Simulation summary

Task: estimate the r²SCAN+D3(BJ) result for hexagonal WTaSe4 (P-6m2).
Answer: cell volume per atom 21.3 A^3/atom

Task: estimate the r²SCAN result for monoclinic HfGe2TiO8 (C2/m).
Answer: minimum first-shell distance around Ti 1.931 Å and distance from titanium to the furthest atom in its first coordination sphere 2.021 Å

Q: What does r²SCAN give for Cs2Se (Fdd2)?
A: The lattice parameter a is 10.78 Å, the unit-cell parameter b is 19.54 Å, the lattice parameter c is 5.511 Å, the theoretical density is 3.947 g/cc, the average nearest-neighbor distance ⟨d_NN⟩ is 3.530 Å and the minimum distance from Cs to any other atom is 3.530 Å.
In experiments on Cs2Se (phase not stated), the density is 4.39 g/cm³ (pycnometric).

Q: What does PET-OMat-S (machine-learned potential) give for CaF2 (Fm-3m) (+3% uniaxial strain along [001])?
A: The cell volume per atom is 14.2 A^3/atom.
Measurements on unstrained CaF2 (Fm-3m) find a volume of 13.59 Å³/atom (298 K, diffraction).

Task: estimate the HSE result for orthorhombic TiGeSi2O8 (Immm) (under biaxial strain of +2% in the (100) plane).
Answer: calculated minimum direct band gap 3.482 eV

Task: estimate the PBE+U result for tetragonal InNi2Eu2 (P4/mbm).
Answer: ΔE_f -0.18 eV/atom

Q: What does DFT-LDA give for tetragonal Fe2As (P4/nmm)?
A: The net spin moment is 0.00 μB/atom.

Q: What does GGA-PBEsol give for rhombohedral Nb2ZrHf2N5 (R3m)?
A: The lattice parameter a is 3.151 Å, the lattice parameter c is 38.64 Å, the theoretical density is 10.55 g/cc, the average nearest-neighbor distance ⟨d_NN⟩ is 2.215 Å, the minimum first-shell distance around Nb is 2.204 Å and the distance from niobium to the furthest atom in its first coordination sphere is 2.239 Å.

Q: What does GGA-PBEsol give for TiN (uniaxial [001] strain of +3%, laterally clamped)?
A: The average nearest-neighbor distance ⟨d_NN⟩ is 2.103 Å, the minimum first-shell distance around Ti is 2.103 Å and the distance from titanium to the furthest atom in its first coordination sphere is 2.166 Å.

Q: What does PBE0 give for trigonal ordered GaTe0.5Se0.5 (P-3m1) (+0.75% uniaxial strain parallel to [1-100])?
A: The calculated band gap is 1.75 eV.
As measured, GaTe0.5Se0.5 (alloy, monoclinic, C2/m) has a band gap of 1.8 eV (nanostructure, photoluminescence).

Q: What does GGA-PBEsol give for a nanosheet of Sb2SeTe2 (uniaxial strain ε_xx = +0.5%, x ∥ shortest lattice vector)?
A: The average nearest-neighbor distance ⟨d_NN⟩ is 2.934 Å, the z_max − z_min of the atomic positions is 7.212 Å, the minimum first-shell distance around Sb is 2.799 Å, the distance from antimony to the furthest atom in its first coordination sphere is 3.134 Å and the in-plane transverse strain is -0.157 %.

Q: What does r²SCAN give for AlB5N4As2 (P3m1) (on the lattice of AlB5N4P2)?
A: The DOS within ~0.4 eV of E_F is 0.255 states/eV per atom.

Task: estimate the MACE-MPA-0 (machine-learned potential) result for PbSiCSn (Pmn21).
Answer: compression modulus 35 GPa

Q: What does WC give for hexagonal AlTa2N3 (P-6m2) (at 4 GPa)?
A: The calculated band gap is 0.00 eV.

Task: estimate the GGA-PBE result for rhombohedral Fe3TiO6 (R3).
Answer: DOS within ~0.2 eV of E_F 0.609 states/eV per atom, spin polarization near E_F -58.26 % and maximum atom-resolved spin moment 3.603 μB

Q: What does GGA-PBEsol give for Zr2CN (R-3m) (+0.75% biaxial strain in the (0001) plane)?
A: The cell volume per atom is 12.4 A^3/atom.

Q: What does GGA-PBEsol give for trigonal ordered Ga0.5Al0.5N (P3m1) (+1% uniaxial strain parallel to [0001])?
A: The static relative permittivity is 9.5.

Q: What does MS2 give for orthorhombic Ni3Co2Si10 (Immm)?
A: The calculated band gap is 0.00 eV.

Task: estimate the GGA-PBE result for rhombohedral Nb5TaN6 (R32).
Answer: cell volume per atom 10.9 A^3/atom

Q: What does GFN1-xTB (tight binding) give for trigonal Ga2In3AsN6 (P3m1)?
A: The cell volume per atom is 15.1 A^3/atom.

Task: estimate the PET-OMat-S (machine-learned potential) result for monoclinic RuPtCo2Si4 (Pm).
Answer: cell volume per atom 13.1 A^3/atom

Task: estimate the PET-OMAD-S+D3(BJ) (machine-learned potential) result for rhombohedral WS2 (at 0.5 GPa).
Answer: min. optical phonon freq. at Γ (imag. as negative) 291.6 cm⁻¹

Q: What does MACE-MPA-0+D3(BJ) (machine-learned potential) give for tetragonal ZnCaO2 (P-4m2) (remark: without LO-TO splitting)?
A: The ω_max(Γ) is 475 cm⁻¹.

Q: What does r²SCAN give for tetragonal RhFeNaF6 (P42nm)?
A: The net spin moment is 0.45 μB/atom.